{"compound": "TiSiC2", "space_group": "P3m1, #156", "system": "-1.5% biaxial strain in the (0001) plane", "method": "DFT-PBEsol", "lattice strain Δd/d0 of the (0001) planes [%]": 0.901}
{"compound": "CuMgO2", "space_group": "P-6m2", "method": "DFT-PBEsol", "density of electronic states g(E) within roughly 0.2 eV on either side of the Fermi level [states/eV per atom]": 0.437, "average Fermi velocity [10⁵ m/s]": 2.994}
{"compound": "ScInO3", "space_group": "R3c, #161", "system": "at 20 GPa", "method": "DFT-PBEsol", "remark": "doubtful", "reciprocal of the direction-averaged inverse hole effective mass [mₑ]": 1.971}
{"compound": "ordered MoSe0.5Te1.5", "space_group": "P3m1, #156", "method": "GW (G₀W₀@PBE)", "remark": "doubtful", "computed band-gap energy [eV]": 0.9}
{"compound": "cubic perovskite MoBaO3", "space_group": "Pm-3m, #221", "system": "+1% biaxial strain in the (110) plane", "method": "vdW-DF-C09", "strain energy Es [meV per atom]": 2.729, "half-trace of the in-plane stress tensor (compression negative) [GPa]": 3.310}
{"compound": "Al3PAs2", "space_group": "P3m1, #156", "method": "DFT-PBEsol", "bulk modulus B0 [GPa]": 77}
{"compound": "1T-platinum(IV) selenide", "space_group": "P-3m1, #164", "system": "+2.4% uniaxial strain along [1-100]", "method": "PBE+D3(BJ)", "lattice constant a [Å]": 3.835, "unit-cell edge length c [Å]": 4.759, "density ρ [g cm⁻³]": 9.828, "mean NN distance [Å]": 2.527, "shortest Se–neighbor distance in the first coordination shell [Å]": 2.527, "largest Se–ligand distance in the first coordination shell [Å]": 2.547, "expt.": "unstrained PtSe2 (P-3m1): density 9.53 g/cm³; unstrained PtSe2 (trigonal, C6, P-3m1): a = 3.724, c = 5.062 Å"}
{"compound": "zinc-blende gallium mononitride", "space_group": "F-43m, #216", "system": "+1% biaxial strain in the (110) plane", "method": "Stillinger-Weber (force field)", "strain energy Es [meV per atom]": 2.790, "half-trace of the in-plane stress tensor (compression negative) [GPa]": 3.868}
{"compound": "IrCu", "space_group": "P-6m2", "method": "DFT-PBE", "min. optical phonon freq. at Γ (imag. as negative) [cm-1]": 96.56}
{"compound": "TiWSSe3", "space_group": "P3m1, #156", "system": "+2% biaxial strain in the (0001) plane", "method": "PBE+D3(BJ)", "mean atomic volume [A^3/atom]": 20}
{"compound": "zinc-blende GaAs", "space_group": "F-43m", "system": "-3% uniaxial strain along [001], other dimensions held", "method": "MACE-MPA-0 (machine-learned potential)", "min. optical phonon freq. at Γ (imag. as negative) [cm-1]": 255.7}
{"compound": "Ca2MgTeO6", "space_group": "Fm-3m, #225", "method": "SevenNet-l3i5 (machine-learned potential)", "isotropic shear modulus μ (Hill approximation) [GPa]": 80.10, "VRH-averaged elastic modulus E [GPa]": 198.9, "elastic stiffness constant C11 [GPa]": 247.6, "elastic stiffness constant C12 [GPa]": 68.88, "elastic stiffness constant C44 [GPa]": 74.45, "VRH Poisson's ratio": 0.242}
{"compound": "ordered Ge0.5Si2.5N4", "space_group": "I-4, #82", "system": "+1.5% biaxial strain in the (100) plane", "method": "r²SCAN+D3(BJ)-ATM", "remark": "doubtful", "reciprocal of the direction-averaged inverse hole effective mass [mₑ]": 1.373}
{"compound": "AlGaPSb", "space_group": "Pmm2, #25", "method": "GLLB-SC", "computed smallest direct gap [eV]": 0.823}
{"compound": "TiO2", "space_group": "P42/nmc", "method": "PBEsol0", "computed band-gap energy [eV]": 4.7, "expt.": "TiO2 (anatase, I41/amd): band gap 3.2 eV (bulk)"}
{"compound": "NbTa5N6", "space_group": "P-6, #174", "system": "+1.2% uniaxial strain along [11-20]", "method": "DFT-PBEsol", "density of electronic states g(E) within roughly 0.4 eV on either side of the Fermi level [states/eV per atom]": 0.110, "strain energy Es [meV per atom]": 2.050, "stress along the uniaxial loading direction (positive for tension) [GPa]": 5.143}
{"compound": "antifluorite dilithium telluride", "system": "-4.5% uniaxial strain along [001]", "method": "DFT-PBE", "mean atomic volume [A^3/atom]": 23, "expt.": "unstrained Li2Te (Fm-3m): volume 22.93 Å³/atom (diffraction)"}
{"compound": "w-boron nitride", "method": "GFN1-xTB (tight binding)", "mean atomic volume [A^3/atom]": 6, "expt.": "BN (F-43m): volume 5.91 Å³/atom (diffraction)"}
{"compound": "RuNi", "space_group": "P4/mmm, #123", "method": "PET-OMat-S (machine-learned potential)", "elastic stiffness constant C44 [GPa]": 170.0, "VRH Poisson's ratio": 0.307, "polycrystalline longitudinal elastic wave velocity vl [km s⁻¹]": 6.010, "transverse elastic wave velocity in the polycrystal [km s⁻¹]": 3.169, "Debye temperature ΘD from the average sound velocity [K]": 456.5}
{"compound": "wurtzite gallium monophosphide", "system": "+1% uniaxial strain along [11-20], other dimensions held", "method": "GFN1-xTB (tight binding)", "remark": "without LO-TO splitting", "top zone-centre optical mode [cm-1]": 311, "expt.": "unstrained GaP (zinc blende, F-43m): highest zone-centre phonon 367 cm⁻¹ (Raman spectroscopy)"}
{"compound": "Al12CuRu", "space_group": "Amm2, #38", "system": "at 2.5 GPa", "method": "DFT-PBEsol", "mean atomic volume [A^3/atom]": 15}
{"compound": "2H-copper indium oxide", "method": "DFT (LDA)", "conduction-band effective mass [mₑ]": 0.49}
{"compound": "BiLiS3", "space_group": "R-3c, #167", "method": "DFT-PBE", "min. optical phonon freq. at Γ (imag. as negative) [cm-1]": -110.2}
{"compound": "Zn2SeS", "space_group": "P3m1", "method": "r²SCAN+D3(BJ)-ATM", "min. optical phonon freq. at Γ (imag. as negative) [cm-1]": 46.55}
{"compound": "cubic CsPbF3", "space_group": "Pm-3m", "method": "PET-MAD-S 1.6+D3(BJ) (machine-learned potential)", "mean atomic volume [A^3/atom]": 22, "expt.": "volume 21.77 Å³/atom (diffraction)"}
{"compound": "FeB2N3", "space_group": "R32, #155", "system": "-2.4% biaxial strain in the (0001) plane, other dimensions held", "method": "rev-vdW-DF2", "net spin moment [μ_B/atom]": 0.2}
{"compound": "ordered In0.5Ga0.5N", "space_group": "P3m1, #156", "system": "-0.75% uniaxial strain along [1-100]", "method": "HSE06@PBE", "computed smallest direct gap [eV]": 1.325, "expt.": "In0.5Ga0.5N (alloy, wurtzite, P63mc): band gap 1.75 eV (film, 295 K, optical absorption)"}
{"compound": "SnSi2O6", "space_group": "C2, #5", "system": "+1% uniaxial strain along [001]", "method": "DFT-PBEsol", "lattice constant a [Å]": 9.151, "lattice parameter b [Å]": 4.872, "unit-cell edge length c [Å]": 5.744, "density ρ [g cm⁻³]": 3.514, "mean NN distance [Å]": 1.663, "shortest Si–neighbor distance in the first coordination shell [Å]": 1.625}
{"compound": "SnTiPbSrO6", "space_group": "R3m, #160", "system": "+0.75% uniaxial strain along [0001]", "method": "DFT-PBE", "computed smallest direct gap [eV]": 2.882}
{"compound": "matlockite-type SrFCl", "system": "-1.2% biaxial strain in the (001) plane", "method": "DFT-PBEsol", "static εr": 8, "expt.": "unstrained SrFCl (P4/nmm): static permittivity 7 (along c)"}
{"compound": "Ti4CN3", "space_group": "P4/mmm, #123", "method": "DFT-PBE", "ΔEf [eV/atom]": -1.6}
{"compound": "NbHf5CN5", "space_group": "P3m1, #156", "method": "DFT-PBE", "density of electronic states g(E) within roughly 0.4 eV on either side of the Fermi level [states/eV per atom]": 0.302}